First-principles data

Formula; Space group; System; Theory; Remark; Result; measured
Nb₂Pd₄InGa intermetallic; #47; strained +6.75% in shear between [001] and [100]; SevenNet-l3i5 (machine-learned potential); -; "energy relative to the unstrained cell 9.235 meV/atom; shear stress 2.629 GPa"; -
Pb2CSn; Ama2; +0.5% biaxial strain in the (001) plane; r2SCAN; -; "density of states within about 0.2 eV of the Fermi level 0.298 states/eV per atom; energy relative to the unstrained cell 0.303 meV/atom; mean in-plane stress, positive in tension 0.483 GPa"; -
Ag₇Mg intermetallic; #69; -; rMS-RPBEl; -; density of states within about 0.2 eV of the Fermi level 0.275 states/eV per atom; -
ZrSc2Pt3Cd3; Amm2; -; HSE06; -; density of states within about 0.2 eV of the Fermi level 0.583 states/eV per atom; -
Mo2O3; R-3c; +2% uniaxial strain along [11-20]; r2SCAN; -; volume 11 Å³ per atom; -
MgCd₃S₃Se; #47; -; optB88-vdW; -; theoretical band gap 0.0 eV; -
TiNb₃Co₇Pt intermetallic; #160; -; PET-OMat-S (machine-learned potential); -; lowest optical phonon at the zone centre (negative if imaginary) -49.78 cm⁻¹; -
La₂AgHg intermetallic; #225; -; HSE06; -; volume 29 Å³ per atom; -
Ti₃GaC (titanium gallium carbide); #221; -; PBEsol; -; bulk modulus 165 GPa; -
CdAlAsTe; R3m; -; MS2; doubtful: it includes the strain energy of another functional's geometry; formation energy -0.4 eV per atom; -
Mn₃Fe₄Co intermetallic; #10; -; MACE-MPA-0 (machine-learned potential); -; volume 11 Å³ per atom; -
ZnCu₂GeSe₄; #82; -; HSE06; -; volume 22 Å³ per atom; ZnCu2GeSe4 (I-42m): volume 21.73 Å³/atom (diffraction)
BeK₂F₄ (beryllium potassium fluoride); #121; -; PBEsol; -; "onset of strong absorption (10 per μm) 7.789 eV; reflectance at 589 nm 2.447 %; refractive index at 589 nm 1.371; extinction coefficient at 589 nm 0.000; refractive index at 193 nm 1.488; extinction coefficient at 193 nm 0.000"; -
Y₃ScO₆ (yttrium scandium oxide); #148; uniaxial strain ε = +1.5% along [0001]; TPSSh; -; theoretical band gap 5.6 eV; -
Pb₅SnZnSe₇ (lead tin zinc selenide); #160; -; r2SCAN; -; "lattice constant a 4.253 Å; lattice constant c 74.59 Å; density 7.558 g/cm³; mean distance to the nearest neighbour 2.916 Å; shortest distance from Se to its first shell of neighbours 2.665 Å; longest distance from Se to its first shell of neighbours 3.247 Å"; -
La₃In₂Ge₄ (lanthanum indium germanide); #12; -; r2SCAN; -; volume 25 Å³ per atom; -
Ag₇Al intermetallic; #69; -; GFN1-xTB (tight binding); -; volume 19 Å³ per atom; -
AgCuFe₂O₄ (silver copper iron oxide); #187; -; SevenNet-l3i5 (machine-learned potential); -; "elastic constant C44 19.40 GPa; Poisson's ratio (Hill average) 0.365; longitudinal speed of sound in a polycrystal 5.655 km/s; transverse speed of sound in a polycrystal 2.607 km/s; elastic Debye temperature 378.2 K"; -
ZrTiGe₂O₈; #82; biaxially strained by +2.4% in the (001) plane, cell otherwise fixed; HSE06; -; "mean distance to the nearest neighbour 1.843 Å; shortest distance from Zr to its first shell of neighbours 2.135 Å; longest distance from Zr to its first shell of neighbours 2.302 Å"; -
PtCu₆Ga intermetallic; #187; -; WC; doubtful: it includes the strain energy of another functional's geometry; formation energy -0.1 eV per atom; -
Fe4ZnGaN2; P-6m2; -; LDA+SOC; -; "density of states within about 0.2 eV of the Fermi level 1.187 states/eV per atom; largest spin moment on one atom 1.025 μB; largest orbital moment on one atom, in size 0.011 μB"; -
Cd₂Zn₄S₂TeSe₃; #8; uniaxial strain ε = -1% along [001]; r2SCAN; -; "hole mass (harmonic mean over directions) 0.303 m_e; energy relative to the unstrained cell 0.550 meV/atom; uniaxial stress, positive in tension -0.645 GPa"; -
CoCuSn₃ intermetallic; #186; -; vdW-DF-C09; -; formation energy 0.0 eV per atom; -
TaNb₄N₅ (tantalum niobium nitride); #166; at 4.5 GPa; r2SCAN; -; volume 11 Å³ per atom; -